ordered MnAl1.5Ga1.5 (space group C222)
functional: DFT (LDA)
magnetic moment per atom: 0.42 μ_B/atom

Nb2MoAl7Co (space group Cm)
functional: DFT (r2SCAN)
Nb-site bond length averaged over the 12 nearest neighbours: 2.796 Å

C12H8O2S (space group C2/c)
functional: PET-OMat-S+D3(BJ) (machine-learned potential)
atomic volume: 10.1 A^3/atom
experiment: volume 10.61 Å³/atom (173 K, diffraction)

Ge3Sn8C (space group P3m1)
functional: GFN1-xTB (tight binding)
remark: doubtful: it relaxed to a cell whose proportions differ from the given one's by over 8%
lowest zone-centre optic mode frequency (negative when imaginary): 12.76 cm-1

MgCdZn4Se6 (space group Cm)
functional: DFT (PBEsol)
hole eff. mass (directional harmonic avg.): 0.293 m_0

ZnAl2SnN4 (space group Pm), +2% biaxial strain in the (001) plane
functional: DFT (r2SCAN)
computed bandgap energy: 1.13 eV

Ti6CoS2 (space group P-62m)
functional: vdW-DF-C09
computed bandgap energy: 0.00 eV

Na4ZnAs2 (space group R-3m)
functional: PET-MAD-S 1.6+D3(BJ) (machine-learned potential)
formation energy from the elements: -0.56 eV atom⁻¹

Sn4SO7 (space group R3)
functional: DFT (r2SCAN)
formation energy from the elements: -1.46 eV atom⁻¹

Ba5Sb2OSe (space group P4/mmm)
functional: DFT (r2SCAN)
formation energy from the elements: -1.88 eV atom⁻¹

Ti3NbSe3Te5 (space group P3m1)
functional: DFT (LDA)
computed bandgap energy: 0.00 eV

Hg3Mg5S7Se (space group P3m1)
functional: DFT (r2SCAN)
hole eff. mass (directional harmonic avg.): 0.464 m_0

D022 VPt3, (001) in-plane biaxial strain of -1.2%
functional: DFT (PBEsol)
DOS within ~0.2 eV of EF: 0.902 states/eV per atom
⟨vF⟩: 3.266 10⁵ m/s
degree of spin polarisation around EF: 25.33 %
maximum site-projected spin moment: 0.540 μ_B
strain energy per atom: 4.944 meV/atom
mean in-plane stress σ∥ (positive = tensile): -4.912 GPa
experiment: unstrained VPt3 (phase not stated): ordered moment 1 μB (for V, 1.7 K, atomically ordered)

Mg2Cd3S3Se2 (space group Imm2), under uniaxial strain of +1% in the [001] direction
functional: MACE-MPA-0 (machine-learned potential)
strain energy per atom: 0.195 meV/atom
uniaxial stress (tension positive): 0.237 GPa

Ti8CoIr (space group P2_1/m), sheared by +1.5% between the [001] and [100] axes
functional: OFR2
computed bandgap energy: 0.00 eV

CoPS (space group P2_1/c)
functional: DFT (r2SCAN)
atomic volume: 13.4 A^3/atom

NbW4Mo5 (space group P4/mmm), under uniaxial strain of +2% in the [001] direction
functional: DFT (PBEsol)
remark: doubtful
strain energy per atom: 8.002 meV/atom

Au2BiScSe4 (space group Amm2)
functional: hybrid DFT (HSE06)
photon energy at which the absorption coefficient reaches 10 μm⁻¹: 1.674 eV
reflectance at 589 nm: 40.19 %
index of refraction at 589 nm: 4.252
imaginary refractive index (589 nm): 0.923
index of refraction at 193 nm: 1.642
imaginary refractive index (193 nm): 1.804

ScInSe2 (space group P-3m1)
functional: PET-MAD-S 1.6 (machine-learned potential)
elastic constant C44: 14.13 GPa
Poisson's ratio νH in the Hill approximation: 0.269
longitudinal wave speed cL in a polycrystal: 3.580 km s⁻¹
vt (polycrystal): 2.013 km s⁻¹
ΘD (elastic): 224.9 K

Ba3Ca3CdAu4 (space group Cm)
functional: PET-MAD-S 1.6 (machine-learned potential)
formation energy from the elements: -0.66 eV atom⁻¹

chalcopyrite CdGeAs2
functional: hybrid DFT (HSE06)
computed minimum vertical band gap: 0.488 eV
experiment: band gap 0.53 eV

C10H6Al2F4N4 (space group C2/m), same cell size and shape as C10H6Ga2F4N4
functional: PBEsol+D3
computed bandgap energy: 3.86 eV

URuGa5 (space group P4/mmm), sheared by +2.4% between the [110] and [001] axes
functional: PET-OMat-S (machine-learned potential)
remark: not the ground state
strain energy per atom: 2.572 meV/atom
σ_shear: 1.888 GPa

Ga2Al4AsBi5 (space group P3m1), (11-20) in-plane biaxial strain of -2%
functional: DFT (PBEsol)
perpendicular strain ε⊥ along the (11-20) normal: 1.542 %

CaIn2As (space group P4/mmm)
functional: PET-MAD-S 1.6 (machine-learned potential)
formation energy from the elements: -0.50 eV atom⁻¹

Mg2C3 (space group Pnnm), (001) in-plane biaxial strain of +1%
functional: DFT (PBEsol)
remark: doubtful
hole eff. mass (directional harmonic avg.): 1.244 m_0

Mg3Hg4Se7 (space group R3m), ordered R3m structure with 43% unlike-atom pairs
functional: hybrid DFT (HSE06)
formation energy from the elements: -0.78 eV atom⁻¹

Pt4B (space group R-3m)
functional: DFT (LDA)
DOS within ~0.2 eV of EF: 0.665 states/eV per atom

PbSe2 (space group Fm-3m)
functional: DFT (PBEsol)
formation energy from the elements: 0.12 eV atom⁻¹

Zr2N2Te (space group Immm), (001) in-plane biaxial strain of +2%
functional: DFT (PBEsol)
median optical excitation energy: 3.549 eV
strain energy per atom: 10.97 meV/atom
mean in-plane stress σ∥ (positive = tensile): 4.582 GPa

BaCu2O2 (space group I4_1/amd)
functional: DFT (PBEsol)
atomic volume: 16.0 A^3/atom
experiment: volume 16.48 Å³/atom (diffraction)

Zn2Al3 (space group P-3m1)
functional: PET-OMAD-S (machine-learned potential)
formation energy from the elements: 0.13 eV atom⁻¹